Calculated properties

According to DFT-PBE, Fe5CoSe6 [P-3m1, #164] (+1.5% uniaxial strain along [11-20]) has a density of electronic states g(E) within roughly 0.4 eV on either side of the Fermi level of 1.097 states/eV per atom, a spin polarization near the Fermi level of -43.25 %, a max. atomic spin moment ms of 2.427 μB, an E_strained − E_unstrained of 1.120 meV/atom and an applied uniaxial stress (σ > 0 for tension) of 1.462 GPa.
At the PBE+D3(BJ) level, MnBi2Te4 [R-3m, #166] shows a cell volume per atom of 30.5 Å3/atom. Experimentally, it has a volume of 31.69 Å³/atom (diffraction).
According to DFT-PBE, TiTa2NbAl12 [Pmmm, #47] (+6.75% shear strain between [010] and [001]) has an average nearest-neighbor distance ⟨dNN⟩ of 2.714 angstrom, a shortest center-to-vertex distance in the Ti coordination polyhedron of 2.708 angstrom and a longest Ti bond length in the first coordination shell of 2.995 angstrom.
According to DFT-PBE, VB2 [P6_3/mmc, #194] (at 8 GPa) has a density of electronic states g(E) within roughly 0.4 eV on either side of the Fermi level of 0.219 states/eV per atom.